Simulation summary

Calculations on Mg3PbH2 [Cmcm] with DFT-r2SCAN yield a volume per atom of 16 A^3/atom.

With PET-OMat-S (machine-learned potential), we obtain for NbRhCu2Ni2 [Imm2] (remark: without LO-TO splitting) a highest optical phonon frequency at Γ of 401 1/cm.

Calculations on silicon (Si) [C2/m] ((010) in-plane biaxial strain of +3.6%, no out-of-plane cell relaxation) with rMS-RPBEl (remark: doubtful: the k-points may have missed a band edge, or a crossing of bands) yield an average electron effective mass of 0.33 mₑ. Experimentally, unstrained Si (phase not stated) has an electron mass of 0.19 m_e (lowest value of the anisotropic mass).

With DFT-r2SCAN, we obtain for Pb4SnS2Se3 [R-3m] (+1% biaxial strain in the (0001) plane) a lattice constant a of 4.332 Å, a unit-cell edge length c of 51.99 Å, a ρ of 7.360 g/cc, an average distance from each atom to its closest neighbor of 3.021 Å, a minimum first-shell distance around Pb of 3.008 Å and a maximum distance from Pb to its first-shell neighbors of 3.090 Å.

Calculations on Co3 In2 [P4/mmm] with DFT-PBEsol yield a maximum local spin moment of 1.750 μB.

Calculations on Cd1 Hg3 In4 La4 Mg4 [P-43m] with PET-OMat-S (machine-learned potential) yield an arithmetic mean of the Voigt and Reuss shear moduli of 18.12 GPa, a Young's modulus (Voigt–Reuss–Hill average) of 48.56 GPa, a second-order elastic constant C$_{11}$ of 70.48 GPa, a second-order elastic constant C$_{12}$ of 40.77 GPa, a second-order elastic constant C$_{44}$ of 20.69 GPa and a Poisson's ratio (Voigt–Reuss–Hill average) of 0.340.

With MACE-MPA-0 (machine-learned potential), we obtain for C4 Si3 Ta1 [Amm2] a formation enthalpy of 0.0 eV per atom.

Calculations on Al3 Fe1 Sc4 [P4/mmm] with OFR2 yield a volume per atom of 18 A^3/atom.

Calculations on Hg1 Se7 Zn6 [R3m] with DFT-PBEsol (remark: doubtful: the gap is so narrow that the bands may be inverted) yield a direction-averaged hole mass m$_{h}$ (harmonic mean) of 0.202 mₑ.

Calculations on calcium indium sulfide (CaIn$_{2}$S$_{4}$) [R3m] with PET-OMAD-S+D3(BJ) (machine-learned potential) yield a volume per atom of 24 A^3/atom. As measured, CaIn2S4 (Fd-3m) has a volume of 22.33 Å³/atom (diffraction).

With DFT-HSE06, we obtain for Sn2SeTe [Pmn21] (on the lattice of Ge2SeTe) a theoretical bandgap energy of 0.0 eV.

Calculations on O3 Sn1 Zr1 [P4mm] with DFT-PBEsol yield an average electron effective mass of 0.33 mₑ.

Calculations on Ba2 Cl2 O1 S1 [C2] with HSE06+D3 yield a theoretical minimum direct band gap of 3.603 eV.

With DFT-PBEsol, we obtain for Ni5PbGe [P4/mmm] a frequency of the lowest Γ-point optical mode (negative values denote imaginary frequencies) of 92.00 1/cm.

With DD-r2SCANH, we obtain for Ca3 Ga3 O14 Sn2 V1 [P321] a photon energy at which the absorption coefficient reaches 10 μm⁻¹ of 4.366 eV, a reflectivity R(λ = 589 nm) of 10.44 %, a n(589 nm) of 1.955, a n(193 nm) of 2.176 and a k at 193 nm of 0.513.

With SCAN, we obtain for chalcopyrite magnesium silicon arsenide (-3% isotropic strain within the (100) plane) a theoretical bandgap energy of 1.3 eV. Experiment gives unstrained MgSiAs2 (I-42d) a band gap of 1.83 eV.